RbPt2HgTl [Pmmm] by r2SCAN -> enthalpy of formation -0.13 eV per atom
tetragonal MnKHCl2 [#123] by r²SCAN+U+rVV10 -> enthalpy of formation -1.36 eV per atom
tetragonal CaSrSeS [#99] by vdW-DF-cx -> enthalpy of formation -2.17 eV per atom
orthorhombic OsRuB2 [#44] by r2SCAN -> enthalpy of formation -0.29 eV per atom
rhombohedral Pt3Cs2Se5 [#166] by HSEsol -> enthalpy of formation -0.76 eV per atom
tetragonal Al2Co2Ba2F3 [#129] by r2SCAN -> enthalpy of formation -2.13 eV per atom
monoclinic OsCr2V3Si2 [#5] by r2SCAN -> enthalpy of formation -0.45 eV per atom
orthorhombic Zn3Rh4Lu [#65] by PBE -> enthalpy of formation -0.53 eV per atom
tetragonal ReRuAlO6 [#102] by r2SCAN -> enthalpy of formation -1.98 eV per atom
cubic MoAgRb2F6 [#225] by PBE -> enthalpy of formation -2.24 eV per atom
hexagonal Ir3Ta [#194] by r2SCAN -> enthalpy of formation -0.74 eV per atom
cubic dimagnesium iron hexahydride [#225] by PBE -> enthalpy of formation -0.29 eV per atom [experiment: formation enthalpy -232 kJ/mol (from the van 't Hoff equation)]
monoclinic CoKSi2O6 [#15], spin-restricted by r2SCAN -> enthalpy of formation -2.36 eV per atom
hexagonal Ta3CuS6 [#182] by r²SCAN+rVV10 -> enthalpy of formation -1.13 eV per atom
hexagonal Cu4NaSe4 [#194] by r2SCAN -> enthalpy of formation -0.39 eV per atom
cubic LaNaCs2H6 [#225] by PBE -> enthalpy of formation -0.20 eV per atom
tetragonal Rh2RbP2 [#139] by r2SCAN -> enthalpy of formation -0.85 eV per atom
orthorhombic CuEu2LiGe2 [#44] by PBE -> enthalpy of formation -0.45 eV per atom
K2ZnI4 [P21] by r²SCAN+rVV10 -> enthalpy of formation -1.27 eV per atom
trigonal Cu7Li2S6 [#156] by r2SCAN -> enthalpy of formation -0.46 eV per atom
orthorhombic Rh8Eu3B6 [#69] by r2SCAN -> enthalpy of formation -0.70 eV per atom
Hf2CrRe3 [P63/mmc] by PBE -> enthalpy of formation -0.34 eV per atom
tetragonal IrCoMnGe [#129] by r2SCAN -> enthalpy of formation -0.34 eV per atom
tetragonal MnZrSiH [#129] by PBE -> enthalpy of formation -0.60 eV per atom